Simulation summary

Task: estimate the PBEsol result for rhombohedral Ge5SiN8 (R-3m, #166).
Answer: enthalpy of formation -0.31 eV per atom

Task: estimate the PBE result for FeNi2TeO6 (R3) (+1% biaxial strain in the (0001) plane) (remark: not the ground state; doubtful).
Answer: magnetic moment 0.81 μB per atom

Q: What does AM05 give for cubic CSiO4 (F-43m, #216)?
A: The compression modulus is 172 GPa.

Q: What does rSCAN give for Zr2Fe4SnC (P4/mmm) (on the lattice of Ti2Fe4SnC)?
A: The calculated band-gap energy is 0.00 eV.

Q: What does SevenNet-0 (machine-learned potential) give for nickeline (NiAs) (P63/mmc, #194) ((0001)-plane biaxial strain: -1.6%)?
A: The lowest optical phonon frequency at Γ (imaginary shown as negative) is 104.9 cm⁻¹.

Task: estimate the PBEsol result for PbGe5C2 (P3m1) (at 8 GPa).
Answer: (V − V_0)/V_0 -7.232 %

Task: estimate the PET-OMat-S (machine-learned potential) result for 6H-ZnS (P63mc, #186) ((0001)-plane biaxial strain: +0.8%).
Answer: cell volume per atom 20.4 Å³/atom
In the lab, unstrained ZnS (4-layer polytype, P63mc) shows a volume of 19.81 Å³/atom (diffraction).

Q: What does PBEsol give for TaMo3 (Pm-3m)?
A: The density of states within about 0.2 eV of the Fermi energy is 1.542 states/eV per atom and the ⟨v_F⟩ is 3.340 10⁵ m/s.